Simulation summary

In2GaAlO6 (P-6m2) by DFT (PBE) -> average electron effective mass 0.22 mₑ
vanadium nickel silicide (VNiSi) (F-43m) by DFT (PBEsol) -> stiffness matrix element C12 141.4 GPa, stiffness matrix element C44 92.72 GPa, largest on-site spin moment 0.741 μB
hafnium niobium carbide (HfNbC<sub>2</sub>) (P4/mmm) by DFT (r2SCAN) -> lowest q = 0 optical phonon frequency ν<sub>opt</sub> (minus sign if imaginary) 187.7 1/cm
intermetallic Au<sub>9</sub>HgSn<sub>2</sub> (C2) by r2SCAN+rVV10 -> DOS near E<sub>F</sub> (about ±0.4 eV) 0.275 states/eV per atom
HfSSe, 2D sheet, biaxially strained in plane by +0.5% by DFT (PBEsol) -> elastic strain energy 0.477 meV per atom, avg. in-plane σ<sub>2D</sub> (tension > 0) 0.458 N/m
Na<sub>5</sub>AlSe<sub>2</sub>S<sub>2</sub> (P2<sub>1</sub>) by DFT (PBEsol) -> calculated density 2.574 g cm⁻³, mean nearest-neighbour (NN) spacing 2.541 Å, cell parameter a 6.766 Å, cell length b 8.887 Å, c-axis length 7.810 Å, β angle of the conventional unit cell 90.24 degrees
SbAs (P2<sub>1</sub>/m) by DFT (PBEsol) -> calculated density 6.260 g cm⁻³, mean nearest-neighbour (NN) spacing 2.660 Å; vs experiment: SbAs (allemontite, R-3m): density = 6 g/cm³
Co3Au (Pm-3m) by DFT (LDA) -> DOS near E<sub>F</sub> (about ±0.2 eV) 1.087 states/eV per atom, avg. Fermi velocity v<sub>F</sub> 3.435 10⁵ m/s, spin polarization near the Fermi level -74.32 %, largest on-site spin moment 1.613 μB
intermetallic Ru<sub>2</sub>Co (P-62m) by DFT (PBEsol) -> DOS near E<sub>F</sub> (about ±0.2 eV) 1.186 states/eV per atom, Drude plasma energy ħω_p averaged over directions 4.665 eV, unscreened plasma energy in the basal plane 4.210 eV, unscreened plasma frequency along c 5.463 eV, direction-averaged ρλ 7.838 10⁻¹⁶ Ω m², product of resistivity and electron mean free path in the ab plane 9.775 10⁻¹⁶ Ω m²
Rb3NbO8 (I-42m), -0.5% biaxial strain in the (100) plane by DFT (r2SCAN) -> c-axis length 7.931 Å, calculated density 3.975 g cm⁻³, mean nearest-neighbour (NN) spacing 1.867 Å, min. O–1NN distance 1.496 Å, largest O–ligand distance in the first coordination shell 1.496 Å; vs experiment: unstrained Rb3NbO8 (I-42m): a = 7.061, c = 8.063 Å (single crystal, single-crystal X-ray diffraction)
GeSi11 (Cm), -1.6% biaxial strain in the (001) plane by MACE-MPA-0 (machine-learned potential) -> elastic strain energy 5.373 meV per atom, average of the two in-plane principal stresses (tension taken as positive) -2.598 GPa
Hf4Ni7Ge6 (Im-3m), +3% biaxial strain in the (001) plane by DFT (LDA) -> DOS near E<sub>F</sub> (about ±0.4 eV) 0.720 states/eV per atom